Calculated properties

monoclinic Zr3Mo8SiO32 in C2, monoclinic by r2SCANh → calculated band gap including spin-orbit coupling 3.80 eV, mass density 4.69 g cm⁻³, E_hull (compound itself excluded from the hull) 84 meV per atom
Ta8Zn in I4/mmm by r2SCAN+rVV10 → mass density 15.97 g cm⁻³, cohesion energy 7.59 eV atom⁻¹, DOS at the Fermi level 0.88 per eV per atom
cubic ZnSc2O4 in Fd-3m, cubic by DFT-LDA → mass density 4.58 g cm⁻³, E_hull (compound itself excluded from the hull) 47 meV per atom
monoclinic CrGe8As7Te20 in Cm, monoclinic by r2SCAN+rVV10 → enthalpy of formation -0.04 eV atom⁻¹
monoclinic NaBa4B10O18ClF2 in P21/c, monoclinic by r²SCAN → volume per atom 12.3 Å3/atom; vs lab value: volume 12.23 Å³/atom (296 K, diffraction)
In15CrSe16S8 in Cm by r2SCAN+rVV10 → mass density 4.22 g cm⁻³, E_hull (compound itself excluded from the hull) 121 meV per atom, cohesion energy 3.39 eV atom⁻¹
V3SiC2 in P63/mmc, (10-10) surface by r²SCAN → r²SCAN adsorption energy of O -1.342 eV
zinc blende magnesium selenide in F-43m, cubic by G0W0@r2SCAN → calculated G₀W₀ gap 4.63 eV; vs lab value: band gap 4.0 eV (zincblende)
monoclinic BaMg2O3 in C2/m, monoclinic by r²SCAN → calculated Eg 2.95 eV
tetragonal LiTlSe in P4/nmm, tetragonal by r²SCAN → calculated Eg 1.06 eV
HfZrTc2 in Fm-3m by r²SCAN → enthalpy of formation -0.45 eV atom⁻¹
KAl(SO4)2 in P-3m1, (11-22) surface by r²SCAN (remark: perhaps lowered by a distortion) → surface energy per unit area 0.42 J m-2
tetragonal CdZn4Se5 in I-4m2, tetragonal by r²SCAN → net magnetization 0.00 μB per atom
triclinic CaSi2B2O8 in P-1, triclinic, (1-10) surface plane by band alignment (HSE06, as a correction to r2SCAN) → HSE06 conduction band offset relative to InP 5.05 eV, HSE06 valence band offset (hole barrier) from InP 1.63 eV, HSE06 barrier min(Φe, Φh) for injection from InP at the most stable surface 1.63 eV
CaAu2P4 in Fddd by r²SCAN → net magnetization 0.00 μB per atom
monoclinic Cu2HgGeSeS3 in Cm, monoclinic, Ti_Cu center by r2SCAN, against HSE06's band edges → deepest defect level measured from the nearest band edge 0.28 eV, defect emission peak energy 0.45 eV, defect capture barrier Eb (classical) 0.25 eV
In4Sb2S9 in P21/m by HSE06+D3 → calculated Eg 2.20 eV
tetragonal Ga4GeSb2Te in I-42m, tetragonal by r2SCAN+rVV10, for its lowest face → E_surf 0.72 J m-2, E_vac − E_VBM for this surface 4.79 eV
fluorite-type nickel disilicide by r²SCAN → net magnetization 0.00 μB per atom
SrNiZn in C2/m by r²SCAN → G 21 GPa, elastic modulus 56 GPa
fcc gold, face: (1 0 0) by RPBE (remark: on (100)) → E_pzc from RPBE 0.28 V, double-layer capacitance (RPBE) 13.8 μF/cm²
rhombohedral Sr2O(CN2) in R-3m, rhombohedral by HSE → calculated lowest direct bandgap 5.05 eV
monoclinic Fe3Pt7 in C2/m, monoclinic, (11-1) surface plane by r²SCAN → Ead (intact H2S, r2SCAN) -0.60 eV
MgMnGeO4 in Pnma by r2SCAN+U → compression modulus 121 GPa
rhombohedral Li3BaMnN3 in R-3, rhombohedral by r²SCAN → net magnetization 0.00 μB per atom
Bi24V2O41 in P222, (001) surface by r²SCAN → surface energy per unit area 0.60 J m-2
CdZn4Te5 in I-4 by HSE → calculated lowest direct bandgap 2.14 eV, calculated band gap including spin-orbit coupling 1.83 eV
monoclinic Sr3Cu2In3 in C2/m, monoclinic by r²SCAN → volume per atom 28.1 Å3/atom
cubic LiMgPdAl in F-43m, cubic, (110) surface plane by r²SCAN → surface energy per unit area 1.14 J m-2
tetragonal Ag3Hg2In3Te8 in P-4, tetragonal by the study of doping limits (r2SCAN, against HSE06's band edges) → n-type Fermi-level limit below EC -0.15 eV, p-type doping limit relative to the valence band maximum 0.14 eV, minimum of the electron and hole doping limits -0.15 eV
NaCl-type strontium monoxide by HSE → calculated lowest direct bandgap 4.88 eV; vs lab value: smallest direct gap 5.79 eV (NaCl type, single crystal, 2 K, direct gap at X point)
cubic MgHg3S4 in P-43m, cubic, (100) surface plane by r²SCAN → surface energy per unit area 0.22 J m-2